Computed values

compound; symmetry; case; experiment; functional; mean atomic volume [A^3/atom]
orthorhombic FePtNi2; Pmm2; -; -; EAM (force field); 12
cubic PtAs2; Pa-3; -; volume 17.70 Å³/atom (diffraction); r2SCAN; 18
monoclinic TiNbMoSi6; P2; (001) biaxial strain, ε = -1.2%; -; PET-OMAD-S (machine-learned potential); 14
HfZrNb2O8; Pm; -; -; MACE-MPA-0 (machine-learned potential); 13